Formula & Symmetry & System & Theory & Volume [Å³ per atom] & experimental value \\
\hline
Cu8Se3O & F-43m & - & r2SCAN+D4 & 20 & - \\
FeRuRhGe & F4̄3m, cubic & - & SevenNet-0 (machine-learned potential) & 14 & - \\
AlInN₂ & P4̄m2, tetragonal & uniaxial [100] strain of +1% & optB88-vdW & 13 & - \\
Hg₂Cd₂Se₃Te & Pm, monoclinic & - & PBEsol & 30 & - \\
Ag₂FeInO₄ & C2/m, monoclinic & - & HSE06 & 14 & - \\
Sr₂As₂O₂S₃ & C2/m, monoclinic & - & PBEsol & 20 & - \\
Cs2RbMg3H9 & R-3m & -1% uniaxial strain along [11-20] & SG4 & 15 & - \\
SrYAl4 & I-4m2 & - & LDA & 23 & - \\
Rh2AgGa3 & P4/mmm & - & PBEsol & 14 & - \\
Co₃Al & Fm3̄m, cubic & - & PBEsol & 11 & - \\
zinc aluminum selenide (ZnAl₂Se₄) & P4̄2m, tetragonal & - & r²SCAN & 24 & ZnAl2Se4 (I-4): volume 23.58 Å³/atom (diffraction) \\
Ti₆TaSiC₄ & P6̄m2, hexagonal & - & r²SCAN & 12 & - \\